How well do first-principles methods describe defect chalcopyrite HgGa2Se4?

Band gap: calculated: PBEsol-1/2, on the r²SCAN+rVV10 structure 2.02 eV; LAK, on the r²SCAN+rVV10 structure 1.72 eV; PBE+D3 0.97 eV; r2SCAN 1.38 eV; TASK, on the r²SCAN+rVV10 structure 2.02 eV; PBE0, on the r²SCAN+rVV10 structure 2.50 eV; GW (G0W0 from PBE) 1.78 eV; TPSS 1.11 eV; PBEsol 0.92 eV; revPBE+D3 1.07 eV; PBE0@PBE 2.41 eV; HSE06+D3 1.96 eV; GW (G0W0 from r²SCAN) 2.13 eV; PBE0 2.48 eV | expt.: 1.95 eV (defect chalcopyrite, 298 K); 2.08 eV (experimental column of Table 2); 1.93 eV (a direct gap, at an unstated temperature); 1.8 eV (powder, 295 K, diffuse reflectance)
Lattice constant c: calculated: PBEsol 10.81 Å; revPBE 11.12 Å; PBE 11.01 Å; LDA 10.71 Å; revTPSS 10.83 Å; PBE0 10.89 Å; HSE06 10.91 Å; r²SCANh 10.83 Å; SCAN 10.85 Å; vdW-DF2 11.31 Å; OFR2 10.79 Å; HSEsol 10.76 Å; optB88-vdW 10.96 Å; r2SCAN 10.85 Å | expt.: 10.78 Å (defect chalcopyrite, 298 K); 10.826 Å (X-ray diffraction); 10.7 Å; 10.762 Å (tetragonal, ordered phase)
Density: calculated: HSEsol 6.18 g/cm³; optB86b-vdW 6 g/cm³; PBEsol 6.141 g/cm³; PBE 5.737 g/cm³; HSE06+D3 6.3 g/cm³; r2SCAN 5.95 g/cm³; r²SCAN+rVV10 6.1 g/cm³; r²SCANh 5.98 g/cm³ | expt.: 6.1 g/cm³ (direct experimental density, not x-ray); 6.18 g/cm³ (defect chalcopyrite); 6.185 g/cm³ (tetragonal, X-ray density)
Direct gap: calculated: PBEsol 0.93 eV; mTASK, on the r²SCAN+rVV10 structure 2.16 eV; r2SCAN 1.38 eV; GW (G0W0 from r²SCAN) 2.13 eV; PBE+D3 0.97 eV; evGW0, on the r²SCAN+rVV10 structure 2.24 eV; PBE0 2.48 eV; GW (G0W0 from PBE) 1.78 eV; HSEsol 1.85 eV; HSE06 1.89 eV; LDA 0.88 eV; G0W0 from r²SCAN, on the r²SCAN+rVV10 structure 2.13 eV; r²SCAN+D3 1.44 eV; vdW-DF3-opt2 0.79 eV | expt.: 1.95 eV (smallest direct gap, thiogallate, 300 K, optical)
Bulk modulus: calculated: r²SCAN+rVV10 41 GPa; PET-OMAD-S (machine-learned potential) 34.93 GPa; AFQMC on the volume (with the RPA's size correction) 44.5 GPa; PBEsol 36.54 GPa; PBE 31.18 GPa; PET-OMat-S (machine-learned potential) 31.22 GPa; r2SCAN 38 GPa | expt.: 39 GPa (powder, high-pressure XRD to 13.2 GPa in methanol-ethanol)
Lattice constant a: calculated: PBEsol 5.728 Å; LDA 5.639 Å; BEEF-vdW 5.932 Å; PBE0 5.807 Å; optB88-vdW 5.817 Å; r2SCAN 5.811 Å; r²SCAN0 5.783 Å; HSE06 5.81 Å; r²SCAN+D4 5.77 Å; BLYP 6.042 Å; r²SCANh 5.797 Å; rVV10 5.85 Å; PBE 5.873 Å; rev-vdW-DF2 5.781 Å | expt.: 5.715 Å (defect chalcopyrite, 298 K)